Computed values

compound, space group, system, method, remark, net magnetic moment [μB/atom], measured
cubic Pd3Fe, "Fm-3m, No. 225", -, GGA-PBE, -, 1.0, Pd3Fe (Pm-3m): saturation moment per atom 1.1 μB (magnetic induction)
hexagonal TiSTe, "P-6m2, No. 187", -, LDA, -, 0.0, -
monoclinic Cs2FeGaS4, "C2, No. 5", "(001)-plane biaxial strain: +3%, cell clamped out of plane", r²SCAN, -, 0.0, -
tetragonal Ti4Co5Ni, "P4/mmm, No. 123", -, GGA-PBEsol, -, 0.1, -
tetragonal TiCrC2, "P4/mmm, No. 123", -, LDA, not the ground state, 0.0, -
tetragonal Fe8Co7Ni, "P4/mmm, No. 123", "(001) biaxial strain, ε = -1%", GGA-PBE, -, 2.2, -
tetragonal CdNiCl4, "I-4, No. 82", with the lattice vectors of CdZnCl4, PBE+U, -, 0.3, -
rhombohedral ZnMnS2, "R3m, No. 160", -, LDA, not the ground state, 1.2, -
cubic NiMn2S4, "Fd-3m, No. 227", -, LDA, -, 0.7, -
Heusler MnRh2Ge, "Fm-3m, No. 225", -, LAK, -, 1.3, saturation moment per atom 1.155 μB (saturation magnetisation)
monoclinic CsMnAs2Te7, "C2, No. 5", -, HSE06, -, 0.3, -
cubic Fe2RhCo, "Fm-3m, No. 225", -, GGA-PBEsol, -, 2.1, -
cubic FeCoAgPb, "F-43m, No. 216", P = 6 GPa, GGA-PBEsol, -, 1.0, -
orthorhombic CaCoTlIn3, "Pmma, No. 51", -, GGA-PBE, -, 0.0, -
L10 NiFe, P4/mmm, -, GGA-PBE, -, 1.6, "Fe0.5Ni0.5 (alloy, Fm-3m): saturation moment per atom 1.69 μB (experimental value quoted from Swartzendruber et al.)"
orthorhombic K2OsCl4Br2, "Imm2, No. 44", P = 1 GPa, GGA-PBEsol, -, 0.2, -
RuNiI6, -, sheet, GGA-PBEsol, -, 0.0, -
orthorhombic LiCu2VO3, "Pnnm, No. 58", -, PBE+U, -, 0.0, -
orthorhombic TiCoPtAl, "Pmmm, No. 47", "(001) biaxial strain, ε = -2.4%", r²SCAN, -, 0.3, -
orthorhombic CuNiVO4, "Cmcm, No. 63", -, r²SCAN, -, 0.0, -
hexagonal AgRu3Si2, "P6/mmm, No. 191", -, vdW-DF-cx, -, 0.2, -
trigonal MgMn2Te3, "P-3m1, No. 164", with the lattice vectors of CdMn2Te3, HSEsol, -, 0.0, -
tetragonal CoFe2Ni, "P4mm, No. 99", -, GGA-PBE, -, 1.8, -
rhombohedral Mn2Pt2GaBi, "R3m, No. 160", ferromagnetic, PW91, -, 1.3, -